First-principles data

compound & space group & case & experiment & method & remark & result \\
\hline
LiLaCu2P2 & P-3m1 & - & - & PET-MAD-S 1.6 (machine-learned potential) & - & compression modulus 87 GPa \\
LiScS$_{2}$ & No. 156 & - & - & AM05 & - & calculated band-gap energy 1.4 eV \\
Na$_{2}$TiAlTe$_{4}$ & No. 164 & superlattice with a 1 + 1 repeat & - & LAK & - & electronic density of states near the Fermi level (within about 0.4 eV) 0.266 states/eV per atom; spin polarization near E$_{F}$ 88.49 %; largest local magnetic moment (spin contribution) 0.924 μB \\
Co$_{2}$PtNi$_{3}$ & No. 156 & - & - & EAM (force field) & - & average volume per atom 12 Å³ per atom \\
FePtMn$_{2}$Ni$_{4}$ & No. 38 & - & - & r2SCAN meta-GGA & doubtful: it includes the strain energy of another functional's geometry & E$_{f}$ -0.2 eV/atom \\
CrMoP$_{2}$ & No. 187 & superlattice with a 2 + 2 repeat & - & r²SCAN-L & - & E$_{f}$ -0.5 eV/atom \\
post-perovskite calcium iridate & - & - & saturation moment per atom 0.008 μB (polycrystal, 5 K, SQUID magnetometry) & GGA-PBEsol & - & net magnetic moment μ 0.1 μB/atom \\
CdNiSn$_{2}$N$_{4}$ & No. 82 & superlattice with a 1 + 1 repeat & - & r2SCAN meta-GGA & - & optical reflectivity at a wavelength of 589 nm 20.85 %; index of refraction at 589 nm 2.345; k (589 nm) 0.813; index of refraction at 193 nm 2.048; k (193 nm) 1.188 \\
titanium tin carbide MAX phase & - & - & density 6.36 g/cm³ (211 MAX phase, theoretical density from lattice parameters), a = 3.163, c = 13.675 Å & r2SCAN meta-GGA & - & theoretical density 6.299 g/cm³; mean nearest-neighbour distance 2.345 Å; unit cell dimension a 3.168 Å; c lattice constant 13.74 Å; average distance from C to its 6 nearest neighbors 2.141 Å \\
Sc2Se3 & - & sheet & - & rev-vdW-DF2 & - & calculated minimum vertical band gap 1.837 eV \\
Ba$_{3}$Ca$_{3}$S$_{5}$ & No. 8 & superlattice with a 1 + 1 repeat & - & r2SCAN meta-GGA & - & theoretical density 3.438 g/cm³; mean nearest-neighbour distance 2.956 Å; unit cell dimension a 7.407 Å; unit-cell edge length b 12.83 Å; c lattice constant 7.461 Å; cell angle beta (conventional cell) 109.3 degrees \\
Mn & Im-3m & - & - & M06-SX & - & electronic density of states near the Fermi level (within about 0.4 eV) 0.735 states/eV per atom \\
CsBiTe$_{2}$ & No. 160 & - & - & HSE06 hybrid DFT & - & theoretical density 6.030 g/cm³; mean nearest-neighbour distance 3.326 Å; unit cell dimension a 4.602 Å; c lattice constant 26.90 Å; average distance from Bi to its 6 nearest neighbors 3.164 Å \\
IrSnPb & No. 123 & superlattice with a 2 + 2 repeat & - & r2SCAN meta-GGA & - & E$_{f}$ -0.1 eV/atom \\
Nb$_{6}$TlIn & No. 115 & superlattice with a 2 + 2 repeat & - & SG4 & - & average volume per atom 18 Å³ per atom \\
D022 titanium trialuminide & - & - & - & MS0 & - & electronic density of states near the Fermi level (within about 0.4 eV) 0.443 states/eV per atom \\